Calculated properties

| compound | symmetry | case | experimental value | functional | average volume per atom [Å^3/atom] |
|---|---|---|---|---|---|
| hexagonal BaAl₂Ga₂O₇ | P6₃/m | under an applied pressure of 4.5 GPa | - | r2SCAN+rVV10+SOC | 11.8 |
| Pb2LiCuS2F2 | P-4m2 | - | - | rSCAN | 16.9 |
| rock-salt NbC | - | (110) plane strained biaxially by -0.8% | unstrained NbC (Fm-3m): volume = 11.16 Å³/atom (diffraction) | MEAM (force field) | 11.7 |
| monoclinic Cu₅Au₅Sn₂ | P2 | under an applied pressure of 5 GPa | - | DFT-r2SCAN | 15.3 |
| Ba2LaRuO6 | R-3 | -0.8% uniaxial strain along [1-100] | unstrained Ba2LaRuO6 (P-1): volume = 15.59 Å³/atom (diffraction) | SevenNet-l3i5 (machine-learned potential) | 16.1 |
| tetragonal Mo₂CrPdN | P4/mmm | - | - | MACE-MPA-0 (machine-learned potential) | 13.2 |
| tetragonal AgAlPbTe₄ | I4̄ | - | - | DFT-PBEsol | 32.5 |
| tetragonal Co₂PtNi₂Al₅ | P4/mmm | - | - | MACE-MPA-0 (machine-learned potential) | 12.3 |
| trigonal Li₃AgY₄Se₈ | P3̄m1 | - | - | DFT-PBEsol | 22.6 |
| Ca2Ni6Cu3Ag | Imm2 | -1.5% uniaxial strain along [001] | - | DFT-r2SCAN | 14.3 |
| cubic BaSrHf₂O₆ | Fm3̄m | - | - | DFT (LDA) | 13.7 |
| hexagonal CeOF | P6₃/mmc | - | - | DFT-r2SCAN | 13.6 |
| dhcp Al | P63/mmc | +0.75% biaxial strain in the (0001) plane | unstrained Al (Fm-3m): volume = 16.60 Å³/atom (diffraction) | EAM (force field) | 16.8 |
| tetragonal Ta₄VWMn₂ | P4/mmm | - | - | DFT-PBEsol | 15.0 |
| rhombohedral Sc₃GaO₆ | R3 | - | - | DFT-PBEsol | 11.1 |
| CaLaSe2 | P4/mmm | +1.5% biaxial strain in the (001) plane | - | DFT-PBEsol | 27.2 |